Simulation summary

[PBEsol] lithium bismuth titanium oxide (LiBiTi2O6) [Pmm2] (remark: without LO-TO splitting): maximum zone-center phonon frequency (no LO-TO splitting) = 795 cm⁻¹
[r2SCAN] double perovskite Ba2ScNbO6 [Fm-3m], at 8 GPa (remark: without LO-TO splitting): maximum zone-center phonon frequency (no LO-TO splitting) = 846 cm⁻¹
[PET-OMAD-S (machine-learned potential)] In2SbAlAs4 [R3m] (remark: without LO-TO splitting): maximum zone-center phonon frequency (no LO-TO splitting) = 336 cm⁻¹
[r2SCAN] intermetallic Re2CoZn [P4mm], on the lattice of Mn2CoZn (remark: without LO-TO splitting): maximum zone-center phonon frequency (no LO-TO splitting) = 226 cm⁻¹
[MACE-MPA-0 (machine-learned potential)] LaHgS2 [Pmma], on the lattice of LaAuS2 (remark: without LO-TO splitting): maximum zone-center phonon frequency (no LO-TO splitting) = 309 cm⁻¹
[r2SCAN] strontium lead phosphide (SrPbP) [P4/nmm], at 3 GPa (remark: without LO-TO splitting): maximum zone-center phonon frequency (no LO-TO splitting) = 341 cm⁻¹
[r2SCAN] calcium yttrium carbide (CaYC4) [Cmmm], +3% uniaxial strain along [001] (remark: without LO-TO splitting): maximum zone-center phonon frequency (no LO-TO splitting) = 1824 cm⁻¹
[MACE-MPA-0 (machine-learned potential)] MgCd5S4Te2 [P3m1] (remark: without LO-TO splitting): maximum zone-center phonon frequency (no LO-TO splitting) = 310 cm⁻¹
[PBEsol] Ga4B2As3Sb3 [P3m1] (remark: doubtful: differences from other cells or methods may come from unequal k-meshes, smearings or other settings; without LO-TO splitting): maximum zone-center phonon frequency (no LO-TO splitting) = 611 cm⁻¹
[GFN1-xTB (tight binding)] Al6P5As [C222] (remark: without LO-TO splitting): maximum zone-center phonon frequency (no LO-TO splitting) = 403 cm⁻¹
[HSE06] MgSnAs2 [Pna21] (remark: without LO-TO splitting): maximum zone-center phonon frequency (no LO-TO splitting) = 287 cm⁻¹
[r2SCAN] yttrium scandium indium nitride (YScIn2N4) [P4mm] (remark: without LO-TO splitting): maximum zone-center phonon frequency (no LO-TO splitting) = 623 cm⁻¹
[r2SCAN] NaCsSeF6 [P312], +1% biaxial strain in the (0001) plane (remark: without LO-TO splitting): maximum zone-center phonon frequency (no LO-TO splitting) = 524 cm⁻¹
[EAM (force field)] intermetallic Ta2W4Mo [R-3m] (remark: without LO-TO splitting): maximum zone-center phonon frequency (no LO-TO splitting) = 218 cm⁻¹
[PET-OMat-S (machine-learned potential)] In3BNSb3 [R3m] (remark: without LO-TO splitting): maximum zone-center phonon frequency (no LO-TO splitting) = 494 cm⁻¹
[r2SCAN] ordered Cd0.5Hg0.5Te [R3m] (remark: without LO-TO splitting): maximum zone-center phonon frequency (no LO-TO splitting) = 148 cm⁻¹
[PBEsol] B2 PdMn [Pm-3m], +2% biaxial strain in the (110) plane, other dimensions held (remark: not the ground state; without LO-TO splitting): maximum zone-center phonon frequency (no LO-TO splitting) = 200 cm⁻¹
[r2SCAN] Mg4GeS2O3 [Cm] (remark: without LO-TO splitting): maximum zone-center phonon frequency (no LO-TO splitting) = 623 cm⁻¹
[rVV10] VAl3O4Cl4 [Fmm2] (remark: without LO-TO splitting): maximum zone-center phonon frequency (no LO-TO splitting) = 739 cm⁻¹
[r2SCAN+D3(BJ)] C5As4 [R3c] (remark: without LO-TO splitting): maximum zone-center phonon frequency (no LO-TO splitting) = 1395 cm⁻¹
[HSE06] intermetallic TiTaCu [P4/nmm], at 6 GPa (remark: without LO-TO splitting): maximum zone-center phonon frequency (no LO-TO splitting) = 271 cm⁻¹
[PET-MAD-S 1.6 (machine-learned potential)] InAgSTe [I212121] (remark: without LO-TO splitting): maximum zone-center phonon frequency (no LO-TO splitting) = 287 cm⁻¹
[r2SCAN] CoPt2Sn [P4/mmm], on the lattice of RhPt2Sn (remark: without LO-TO splitting): maximum zone-center phonon frequency (no LO-TO splitting) = 186 cm⁻¹
[PET-OMat-S (machine-learned potential)] intermetallic ScPd2 [Fddd] (remark: without LO-TO splitting): maximum zone-center phonon frequency (no LO-TO splitting) = 226 cm⁻¹
[r2SCAN] In2Ga2AsSbP2 [Pm] (remark: without LO-TO splitting): maximum zone-center phonon frequency (no LO-TO splitting) = 354 cm⁻¹
[PBEsol] intermetallic BaPt4Cd [F-43m], on the lattice of BaPt4In (remark: without LO-TO splitting): maximum zone-center phonon frequency (no LO-TO splitting) = 202 cm⁻¹
[PBEsol] ordered In0.25Ga0.75P0.25Sb0.75 [P3m1], -1% uniaxial strain along [1-100] (remark: without LO-TO splitting): maximum zone-center phonon frequency (no LO-TO splitting) = 312 cm⁻¹
[r2SCAN+D3(BJ)] WSSe [R3m] (remark: without LO-TO splitting): maximum zone-center phonon frequency (no LO-TO splitting) = 424 cm⁻¹; vs measured: WSSe (Janus 2H-type monolayer, P3m1): highest zone-centre phonon 423 cm⁻¹ (monolayer, 10 K, Raman)
[CHGNet 0.3.0 (machine-learned potential)] gallium ferrite [P63/mmc] (remark: not the ground state; without LO-TO splitting): maximum zone-center phonon frequency (no LO-TO splitting) = 610 cm⁻¹
[HSE06] ZnNiH3 [Pm-3m] (remark: without LO-TO splitting): maximum zone-center phonon frequency (no LO-TO splitting) = 1266 cm⁻¹
[PET-OMAD-S+D3(BJ) (machine-learned potential)] silver mercury gallium telluride (AgHg2GaTe4) [I-42m] (remark: without LO-TO splitting): maximum zone-center phonon frequency (no LO-TO splitting) = 205 cm⁻¹
[r2SCAN] Cd3ZnS4 [P-43m] (remark: without LO-TO splitting): maximum zone-center phonon frequency (no LO-TO splitting) = 299 cm⁻¹